compound; symmetry; system; method; remark; maximum zone-center phonon frequency (no LO-TO splitting) [cm⁻¹]; experimental value
monoclinic GeSi3; P2/m, monoclinic; +2.4% biaxial strain in the (001) plane; r2SCAN; without LO-TO splitting; 490; Si0.75Ge0.25 (diamond-type random alloy, Fd-3m): highest zone-centre phonon 502 cm⁻¹ (film, 300 K, Raman scattering)
orthorhombic Au2RbKO4; Amm2, orthorhombic; -; MACE-MPA-0+D3(BJ) (machine-learned potential); "doubtful: it relaxed to a cell whose proportions differ from the given one's by over 8%; without LO-TO splitting"; 566; -